Simulation summary

Formula & Space group & System & Theory & Result & experiment \\
\hline
cesium actinium bromide (Cs₂AcBr₅) & C2/c, #15 & - & r2SCAN+rVV10 & magnetic moment per atom 0.0 μB/atom & - \\
AgPa(BO₃)₂ & R-3, #148 & - & r2SCAN with spin-orbit coupling & E_g (r2SCAN+SOC) 2.31 eV & - \\
Sn & Cmmm, #65 & - & DFT-r2SCAN & heat of formation 0.1 eV atom⁻¹ & Sn (gray, Fd-3m): formation enthalpy -2.1 kJ/mol (298 K, relative to white Sn) \\
lutetium fluoride (LuF₃) & R-3, #148 & - & DFT-PBE & theoretical density 4.56 g/cc; energy relative to the most stable decomposition products 139 meV atom⁻¹; atomization energy per atom 5.80 eV atom⁻¹ & LuF3 (Pnma): density 8.29 g/cm³ (293 K) \\
RbClO₄ & P-3m1, #164 & - & r2SCAN+rVV10 & heat of formation -0.7 eV atom⁻¹ & RbClO4 (Pnma): formation enthalpy -104.5 kcal/mol, or -0.75526 eV/atom (298 K) \\
calcium zirconium fluoride (CaZr₂F₁₀) & C2/m, #12 & - & PBE0 & heat of formation -4.0 eV atom⁻¹ & - \\
cesium indium iodide (CsInI₄) & I4₁, #80 & - & DFT-PBE & heat of formation -0.9 eV atom⁻¹ & - \\
intermetallic Na₁₁Pd₂Au₇ & C2/m, #12 & - & DFT-r2SCAN & magnetic moment per atom 0.0 μB/atom & - \\
potassium iron sulfide (KFeS₂) & R-3c, #167 & - & DFT-r2SCAN & atomic volume 25 Å^3/atom & KFeS2 (C2/c): volume 24.80 Å³/atom (diffraction) \\
Mn3Ni4As3 & I-4m2 & - & DFT-r2SCAN & theoretical density 7.52 g/cc; atomization energy per atom 4.01 eV atom⁻¹; DOS at the Fermi level 0.336 per eV per atom & - \\
bismuth vanadium oxide (Bi₂VO₅) & I4mm, #107 & - & r2SCAN+U+rVV10 & heat of formation -1.8 eV atom⁻¹ & - \\
Mg₅O₃(TeO₃)₂ & R32, #155 & - & r2SCAN+rVV10 & heat of formation -2.3 eV atom⁻¹ & - \\
Th2N2S & P-3m1 & - & DFT-HSE06 & heat of formation -2.2 eV atom⁻¹ & - \\
CsFeZrTe3 & Cmcm & - & DFT-r2SCAN & magnetic moment per atom 0.0 μB/atom & - \\
Be & P63/mmc & no spin & DFT-PBE & atomic volume 8 Å^3/atom & - \\
radium hafnium tungsten oxide (Ra₂HfWO₆) & I4/mmm, #139 & - & r2SCAN+U & theoretical density 10.36 g/cc; energy relative to the most stable decomposition products 65 meV atom⁻¹ & - \\